Computed values

Within DFT (PBEsol), Fe2P2O7 [C2/m, No. 12] (+1% uniaxial strain along [010]) (remark: doubtful: the gap is so narrow that the bands may be inverted) is found to have an effective mass of electrons of 8.77 m_0. In experiments on unstrained Si (Fd-3m), the electron mass is 0.26 mₑ (a conductivity mass). 2H-Si (+1.5% shear strain between [11-20] and [0001]) was studied in HSE06 hybrid DFT (remark: doubtful), where its effective mass of electrons equals 0.27 m_0. hexagonal K3Bi [P6_3/mmc, No. 194] (at 4 GPa) was studied in DFT (PBEsol), where its effective mass of electrons equals 0.10 m_0. C14H12Cl6Si2 [P-1] (at 1.5 GPa) was studied in GLLB-SC, where its effective mass of electrons equals 2.74 m_0.